Simulation summary

We ran SOGGA on TiMn<sub>2</sub>S<sub>4</sub> (No. 8) and found that its total magnetic moment per atom is 1.25 μB per atom.
We ran LDA on FeCaGe<sub>2</sub> (No. 63) and found that its total magnetic moment per atom is 0.00 μB per atom.
We ran HSE06 on H4Pb2CuO4Br2 (P4mm) and found that its total magnetic moment per atom is 0.08 μB per atom.
We ran PBEsol on NiPd<sub>4</sub> (No. 139) and found that its total magnetic moment per atom is 0.38 μB per atom.
When Cu<sub>2</sub>Ni<sub>3</sub>Co (No. 156) (uniaxial strain ε = +2.4% along [11-20]) is calculated with mBEEF, the total magnetic moment per atom is 0.62 μB per atom.
We ran LDA on NpSb<sub>2</sub> (No. 64) and found that its total magnetic moment per atom is 1.23 μB per atom.
We ran PBEsol on Ca3Mn2CoRu3As6 (F222) (on the lattice of Ca3Mn2CoRu3P6) and found that its total magnetic moment per atom is 0.12 μB per atom.
We ran HSE06 on Ag<sub>2</sub>Au<sub>6</sub>Mn (No. 12) ((100) in-plane biaxial strain of +1.2%) and found that its total magnetic moment per atom is 0.52 μB per atom.
We ran r²SCAN+rVV10 on PdCo2PtSn2 (P3m1) and found that its total magnetic moment per atom is 0.49 μB per atom.
When NbVI6 (P-31m) (-0.75% uniaxial strain along [11-20]) is calculated with LDA, the total magnetic moment per atom is 0.37 μB per atom.
We ran HSE06 on NiCo<sub>2</sub>Ta (No. 119) (+4.5% [100]/[001] shear strain) and found that its total magnetic moment per atom is 0.64 μB per atom.
When Al<sub>5</sub>Ir<sub>3</sub>Co<sub>3</sub>Ge (No. 35) is calculated with LDA, the total magnetic moment per atom is 0.08 μB per atom.
We ran LDA on AlFeRu<sub>2</sub> (No. 225) ((110) in-plane biaxial strain of +1.6%) (remark: not the ground state) and found that its total magnetic moment per atom is 0.72 μB per atom.
We ran PBEsol on Rh<sub>2</sub>SrBa<sub>3</sub>O<sub>9</sub> (No. 164) (under an applied pressure of 3 GPa) and found that its total magnetic moment per atom is 0.27 μB per atom.
We ran HSE06 on NiCu<sub>4</sub>Si<sub>2</sub>S<sub>7</sub> (No. 5) (under an applied pressure of 3 GPa) and found that its total magnetic moment per atom is 0.14 μB per atom.
We ran HSE06 on AgCo<sub>3</sub>Fe (No. 63) (in the unit cell of FePd<sub>3</sub>Ag) and found that its total magnetic moment per atom is 1.82 μB per atom.
When CoRuAcO<sub>6</sub> (No. 149) ((10-10) in-plane biaxial strain of -3%) is calculated with vdW-DF2, the total magnetic moment per atom is 0.22 μB per atom.
When Co3Ga (Pm-3m) (+2% biaxial strain in the (001) plane) is calculated with WC, the total magnetic moment per atom is 0.98 μB per atom.
When NiPtFe<sub>4</sub> (No. 191) ((0001) in-plane biaxial strain of +1%) is calculated with LDA, the total magnetic moment per atom is 1.42 μB per atom.
When OsCsBr<sub>6</sub> (No. 166) (under an applied pressure of 4 GPa) is calculated with r2SCAN, the total magnetic moment per atom is 0.38 μB per atom.
We ran PBEsol on MnFe6Ge (P-6m2) (+3.6% uniaxial strain along [11-20], other dimensions held) (remark: doubtful) and found that its total magnetic moment per atom is 0.85 μB per atom.
When Pt<sub>6</sub>MoNb (No. 123) is calculated with PBEsol, the total magnetic moment per atom is 0.33 μB per atom.
When Ni<sub>6</sub>CoFeB<sub>4</sub> (No. 38) (under an applied pressure of 4 GPa) is calculated with PBEsol, the total magnetic moment per atom is 0.19 μB per atom.
When MoRaF<sub>6</sub> (No. 166) ((11-20) in-plane biaxial strain of +2%) is calculated with r²SCANh, the total magnetic moment per atom is 0.25 μB per atom.
In the lab, unstrained FeSrO3 (Pm-3m) shows a saturation moment per atom of 0.7 μB (in a saturating field, 4 K, pulsed-field magnetization along [111]). When cubic perovskite FeSrO<sub>3</sub> (No. 221) ((111) in-plane biaxial strain of +2%) is calculated with optPBE-vdW, the total magnetic moment per atom is 0.69 μB per atom.
When GaFeNi<sub>2</sub>N (No. 123) is calculated with r2SCAN, the total magnetic moment per atom is 0.44 μB per atom.
We ran LDA on Pd<sub>7</sub>Co (No. 225) and found that its total magnetic moment per atom is 0.51 μB per atom.
We ran OFR2 on Hf4Ta4MnFe7 (P-43m) and found that its total magnetic moment per atom is 0.18 μB per atom.
When MnMgF<sub>6</sub> (No. 148) (under an applied pressure of 10 GPa) is calculated with TASK, the total magnetic moment per atom is 0.37 μB per atom.
When BiIrSr<sub>2</sub>O<sub>6</sub> (No. 2) is calculated with PBEsol (remark: not the ground state), the total magnetic moment per atom is 0.11 μB per atom.
We ran LDA on TiMnCl<sub>6</sub> (No. 148) (+3.38% [11-20]/[0001] shear strain) and found that its total magnetic moment per atom is 0.62 μB per atom.
We ran PBEsol on Cs4CrSiBr12 (R-3m) and found that its total magnetic moment per atom is 0.12 μB per atom.